tantalum mononitride [Cmcm] was studied in HSE06, where its atomic volume equals 10.6 Å3/atom. As measured, TaN (P6/mmm) has a volume of 11.28 Å³/atom (diffraction).

Within r2SCAN, delafossite ScCuO2 [R-3m] (-2.4% uniaxial strain along [1-100]) is found to have an atomic volume of 12.5 Å3/atom. When unstrained ScCuO2 (R-3m) is measured, the volume is 12.75 Å³/atom (diffraction).

Within r2SCAN+rVV10, MgAg2SiSe4 [I-4] is found to have an atomic volume of 24.8 Å3/atom.

Within r2SCAN+D3(BJ), Th3Se3H3IBr2 [Cm] is found to have an atomic volume of 25.1 Å3/atom.

Within PET-OMat-S (machine-learned potential), Cs2PbBr4 [C2/m] is found to have an atomic volume of 42.4 Å3/atom.

Within LDA, Ca4Mg4Sn3Ge [I4mm] is found to have an atomic volume of 25.3 Å3/atom.

TiV3Ru4 [P4/mmm] was studied in MACE-MPA-0 (machine-learned potential), where its atomic volume equals 13.8 Å3/atom.

Within PBEsol, B3N2As [I-4m2] (+1.5% [110] uniaxial strain) is found to have an atomic volume of 8.2 Å3/atom.

Within GFN1-xTB (tight binding), Al3P2As [P-4m2] (at a pressure of 2 GPa) is found to have an atomic volume of 20.9 Å3/atom.

Within HSE06, Ruddlesden-Popper strontium orthotitanate (ε_biax = +1.5% in the (110) plane) is found to have an atomic volume of 13.8 Å3/atom. In the lab, unstrained Sr2TiO4 (I4/mmm) shows a volume of 13.58 Å³/atom (diffraction).

Within r2SCAN+rVV10, HfZrPtS6 [Cm] is found to have an atomic volume of 21.4 Å3/atom.

Hg3ZnS4 [I-42m] was studied in revM06, where its atomic volume equals 24.5 Å3/atom.